Computed values

formula  space group  case  theory  remark  result  expt.
zinc blende cadmium telluride  -  (331) facet  r2SCAN+rVV10  may be polar  surface energy 0.49 J m-2  -
rhombohedral Mn2AlCr3S8  R-3m  -  DFT (HSE06)  -  HSE06 band gap before the G0W0 quasiparticle correction 2.32 eV  -
orthorhombic Ti3SiO  Cmcm  -  r2SCAN  -  bulk modulus K 182 GPa  -
tetragonal TiAu4  I4/m  (231) facet  r2SCAN  -  work function φ 4.88 eV  -
rhombohedral Mg3NiO4  R-3m  start: r²SCAN+U  spin-polarised G₀W₀@r2SCAN+U (with r2SCAN+U's spin-orbit coupling added)  -  lowest unoccupied d level relative to the conduction band minimum from G₀W₀ on top of r²SCAN+U including spin-orbit coupling 0.00 eV  -
orthorhombic Ag3Sb  Pmmn  (001) facet  r2SCAN  -  surface energy 0.46 J m-2  -
cubic Sr2RuH6  Fm-3m  -  r2SCAN  -  E_form -0.70 eV atom⁻¹  -
orthorhombic LiPbCl3  Cmcm  -  r2SCAN+rVV10  -  modulus of rigidity (G) 19 GPa; E 48 GPa  -
orthorhombic SrSnS3  Pnma  -  HSE06+D3  -  theoretical band gap 1.63 eV  -
beta-diniobium nitride  -  -  r2SCAN  -  E_form -1.05 eV atom⁻¹  formation enthalpy = -255.6 kJ/mol (298.15 K, combustion bomb calorimetry)
V2GaC MAX phase  -  plane: (0 0 1), along: 1 0 0  PBEsol  -  ideal shear strength 13.98 GPa; γ at τ_max 15 %  -
HgSnBi2  P4/mmm  -  r2SCAN+rVV10  -  E_form 0.09 eV atom⁻¹  -
tetragonal ScHf4TaGe4  P4/m  -  r2SCAN  -  E_form -0.72 eV atom⁻¹  -
tetragonal Mg4PdPt  I422  -  r2SCAN  -  average volume per atom 18.7 Å3/atom  -
HgPt3O6  Cmmm  -  r2SCAN  -  ρ 12.27 g/cm^3; energy above the convex hull of competing phases -57 meV/atom; cohesive energy per atom 4.09 eV atom⁻¹  HgPt3O6 (phase not stated): density = 12.33 g/cm³ (pycnometry)
chalcopyrite cadmium tin arsenide  -  -  r2SCAN  -  bulk modulus K 55 GPa  -